Simulation summary

| Crystal | Space group | System | Functional | Remark | Result | measured |
|---|---|---|---|---|---|---|
| Ga$_{2}$AlPO$_{7}$ | Cm | - | GGA-PBEsol | - | mean atomic volume 10.8 Å³/atom | - |
| InPdPt | C2/m | - | GGA-PBEsol | - | lowest zone-centre optic mode frequency (negative when imaginary) 74.09 1/cm; λ$_{ep}$ 0.177; average distance an electron travels between collisions at 300 K 18.19 nm | - |
| GaCuNb$_{4}$ | I422 | - | r2SCAN-L | - | mean atomic volume 16.6 Å³/atom | - |
| La$_{5}$C | R-3m | - | rVV10 | - | DOS within ~0.2 eV of E$_{F}$ 1.267 states/eV per atom | - |
| TiCaN$_{2}$ | I-42d | - | HSE06+BSE | - | exciton binding energy (lowest direct state) 0.325 eV; lowest dipole-allowed exciton energy 3.498 eV; refractive index at 589 nm including excitonic effects 2.773 | - |
| strontium dioxide (SrO$_{2}$) | Cmcm | -3% uniaxial strain along [100] | r²SCAN | - | lattice parameter a 4.995 angstrom; unit cell dimension b 8.446 angstrom; lattice parameter c 4.896 angstrom; calculated density 3.847 g/cm^3; average nearest-neighbour interatomic distance 1.833 angstrom; min. O–1NN distance 1.498 angstrom | unstrained SrO2 (tetragonal, I4/mmm): density 4.7 g/cm³ |
| GeSiN$_{2}$O | Cm | - | GGA-PBEsol | - | mean atomic volume 12.9 Å³/atom | - |
| Ba4MgSn | P4/mmm | - | r²SCAN | - | lowest zone-centre optic mode frequency (negative when imaginary) 23.32 1/cm | - |
| Pt$_{5}$CdP | P4/mmm | - | r2SCAN+SOC | - | DOS within ~0.2 eV of E$_{F}$ 0.428 states/eV per atom | - |
| MgHgZn2Se4 | R3m | - | HSE | - | theoretical band gap E$_{g}$ 1.32 eV | - |
| CuAg$_{2}$KO$_{2}$ | I4/mmm | - | r²SCAN | - | formation energy from the elements -0.48 eV per atom | - |
| Zn$_{4}$CdSe$_{5}$ | I-4m2 | - | HSE | - | calculated density 5.266 g/cm^3; average nearest-neighbour interatomic distance 2.491 angstrom; lattice parameter a 4.082 angstrom; lattice parameter c 29.10 angstrom; mean bond length between the Cd site and its 4 nearest neighbours 2.634 angstrom | - |
| Mg2PtAg | Cmmm | - | HSE | - | G$_{H}$ 32.46 GPa; modulus of elasticity (Hill average) 87.38 GPa; Poisson's ratio ν$_{H}$ in the Hill approximation 0.346; aggregate compressional wave velocity V$_{P}$ 3.976 km/s; speed of sound (shear waves, polycrystal) 1.928 km/s; θ$_{D}$^el 252.3 K | - |
| Al$_{4}$V$_{4}$Nb$_{3}$Ta | Pmm2 | +0.5% biaxial strain in the (001) plane | r²SCAN | - | lattice parameter a 4.958 angstrom; unit cell dimension b 5.156 angstrom; lattice parameter c 7.327 angstrom; calculated density 6.838 g/cm^3; average nearest-neighbour interatomic distance 2.657 angstrom; min. Al–1NN distance 2.558 angstrom | - |
| plumbous chloride (PbCl$_{2}$) | P2$_{1}$/m | +1.5% biaxial strain in the (100) plane | vdW-DF2 | - | mean atomic volume 32.5 Å³/atom | unstrained PbCl2 (Pnma): volume 25.91 Å³/atom (diffraction) |
| TiZrGe$_{2}$Sb$_{2}$ | P4mm | - | BEEF-vdW | - | DOS within ~0.2 eV of E$_{F}$ 0.424 states/eV per atom | - |
| Ru$_{2}$ZrHfSb$_{2}$ | P-4m2 | +2.4% uniaxial strain along [110] | LAK | - | mean atomic volume 21.8 Å³/atom | - |
| GaAuZr$_{2}$ | P4/mmm | - | HSE | doubtful: it includes the strain energy of another functional's geometry | formation energy from the elements -0.55 eV per atom | - |
| TiSc | P-6m2 | 3 + 3 superlattice | r²SCAN | - | DOS within ~0.4 eV of E$_{F}$ 1.055 states/eV per atom; spin polarisation in the vicinity of the Fermi level -4.96 %; maximum site-projected spin moment 0.563 μB | - |
| SiSn | P-6m2 | - | SCAN0 | doubtful: the cell may not be fully relaxed | theoretical minimum direct band gap 1.478 eV | - |
| CuNiSr$_{2}$P$_{2}$ | P-6m2 | - | GGA-PBEsol | - | formation energy from the elements -0.88 eV per atom | - |
| In$_{2}$ScGaN$_{4}$ | C2/m | - | GGA-PBEsol | - | lowest zone-centre optic mode frequency (negative when imaginary) 94.72 1/cm | - |
| Sn$_{4}$CuPd$_{2}$ | R-3m | at 3 GPa | PET-OMAD-S (machine-learned potential) | - | mean atomic volume 19.8 Å³/atom | - |
| CaMg | Pm-3m | on the lattice of CaZn | r²SCAN | - | theoretical band gap E$_{g}$ 0.00 eV | - |